Computed values

compound, space group, case, functional, volume per atom [Å³/atom], experiment
TlSnF3, "R-3, No. 148", -, r2SCAN+rVV10, 19.6, -
CoN, "F-43m, No. 216", under 9 GPa pressure, AM05, 8.9, -
Ta3In, "Pm-3n, No. 223", -, r²SCAN, 18.6, -
ScPdCuZn, "F-43m, No. 216", -, PBEsol, 14.9, -
WC-type MoP, -, uniaxial strain ε = +2.4% along [1-100], OFR2, 14.5, unstrained MoP (P-6m2): volume = 14.35 Å³/atom (diffraction)
NbAu4, "C2/m, No. 12", -, SevenNet-l3i5 (machine-learned potential), 17.9, -
Mg2Zn3CdSe4Te2, "P1, No. 1", -, PET-OMAD-S (machine-learned potential), 26.5, -
C5P4, R3c, -, HSE06+D3(BJ), 20.6, -
InGa5Sb6, "P3m1, No. 156", "(10-10) biaxial strain, ε = -3%", r2SCAN+D3(BJ), 28.2, -
KLiCu2Br4, I222, -, r²SCAN, 27.8, -
FrCuO2, "Cmcm, No. 63", -, r²SCAN, 23.0, -
WPtS2Se2, "C2/m, No. 12", -, LDA, 19.1, -
Hf2Mn3Ga, "R-3m, No. 166", "(0001) biaxial strain, ε = +1%", HSE06, 14.6, -
BiOF, P3m1, -, HSE06+D3, 17.6, BiOF (P4/nmm): volume = 14.66 Å³/atom (diffraction)
RbTaF3, "Pm-3m, No. 221", "(001) biaxial strain, ε = -1.5%", HSE06, 16.2, -
Au2Al, P-62m, -, HISS, 16.4, -